Simulation summary

tetragonal MoO₂, started as rutile by DFT (PBE) → enthalpy of formation -1.78 eV atom⁻¹; vs expt.: formation enthalpy -130 kcal/mol, or -1.879 eV/atom (tetragonal, TiO2 type, 298 K)
CdSnSiGeO₇ (P1), -2.4% uniaxial strain along [010] by DFT (r2SCAN) → cell volume per atom 12.4 Å³/atom
Al₄TiC₄ (P-3m1) by DFT (PBE) → enthalpy of formation -0.25 eV atom⁻¹
Ba₃Ti₂SnO₉ (Pmm2) by DFT (PBE) (remark: doubtful: it includes the strain energy of another functional's geometry) → enthalpy of formation -2.72 eV atom⁻¹
ordered HgS₀.₁₂₅Te₀.₈₇₅ (Pmmm), on the lattice of Sn8STe7 by optB88-vdW → density of states within about 0.4 eV of the Fermi energy 0.572 states/eV per atom
ordered Cd₀.₅Zn₀.₅Se (I-42d) by DFT (PBE) → computed direct gap E_g,dir 0.746 eV; vs expt.: Cd0.5Zn0.5Se (alloy, F-43m): band gap 2.1 eV (experimental value quoted from Adachi's 2009 compilation)
KSe (P-62m) by DFT (PBEsol) → density 2.920 g/cm^3, ⟨d_NN⟩ 2.859 Å, cell length a 8.887 Å, lattice constant c 5.889 Å, Se-site bond distance averaged over the first neighbor shell 2.422 Å
SrPbTiSnO₆ (R3m) by DFT (PBE) (remark: doubtful) → hole effective mass m_h* harmonically averaged over directions 1.353 m0
cotunnite-type CaH₂ (Pnma) by DFT (PBEsol) → static relative permittivity 10.7
PbTiO₃ (Pm-3m), on the lattice of PbSnO3 by DFT (r2SCAN) → lowest q = 0 optical phonon frequency ν_opt (minus sign if imaginary) -313.5 cm⁻¹, mean electronic dielectric constant ε_∞ 7.800, directionally averaged long-wavelength refractive index 2.793, birefringence n_∥ − n_⊥ relative to the optic axis 0.000; vs expt.: unstrained PbTiO3 (P4mm): electronic permittivity 7 (300 K); unstrained PbTiO3 (tetragonal, P4mm): refractive index 2.75 (at 589 nm)
Hf₄N₃ (I4/mmm), -1% biaxial strain in the (001) plane by DFT (r2SCAN) → cell volume per atom 13.1 Å³/atom
ordered GaTe₀.₅Se₀.₅ (Fmmm), +1% biaxial strain in the (001) plane, other dimensions held by DFT (PBE) → elastic strain energy 0.950 meV/atom, mean in-plane stress σ_∥ (positive = tensile) 0.704 GPa